Task: estimate the r2SCAN result for Li2SiO3 (Aem2).
Answer: volume 10.0 Å³ per atom
When Li2SiO3 (Cmc21) is measured, the volume is 9.83 Å³/atom (298 K, diffraction).

Task: estimate the HSEsol result for orthorhombic K2PdAs2 (Cmcm).
Answer: volume 29.1 Å³ per atom

Q: What does r2SCAN give for cubic LiYCo4 (F-43m)?
A: The volume is 14.0 Å³ per atom.

Task: estimate the HSE06 result for La2Se2S (Pnma).
Answer: calculated least direct gap 1.29 eV and density 5.75 g/cm³

Q: What does r2SCAN+U give for quadruple perovskite CaCu3Mn4O12?
A: The calculated band gap is 0.08 eV.

Q: What does r2SCAN give for triclinic K4CuO4 (P-1)?
A: The formation energy is -1.13 eV per atom.

Q: What does r2SCAN give for Ti2TcSn (P4/mmm)?
A: The density is 7.77 g/cm³, the cohesive energy is 5.14 eV/atom and the states at Fermi level is 0.645 per eV per atom.

Q: What does r2SCAN give for In2SiH2Te2 (Imm2)?
A: The net magnetic moment is 0.00 μB per atom.

Task: estimate the PBE result for DyAu8In (P4/m).
Answer: volume 19.2 Å³ per atom

Q: What does PBEsol, harmonic give for orthorhombic TbZrNiSb4 (Pmm2) (element: Ni)?
A: The root-mean-square displacement of Ni along one axis at 298 K by PBEsol is 0.086 Å.

Task: estimate the r2SCAN result for hexagonal LiOs2Ir2 (P63/mmc).
Answer: net magnetic moment 0.00 μB per atom

Q: What does PBE give for hexagonal TbRhSn (P-62m) (remark: 4f moments left out)?
A: The net magnetic moment is 0.00 μB per atom.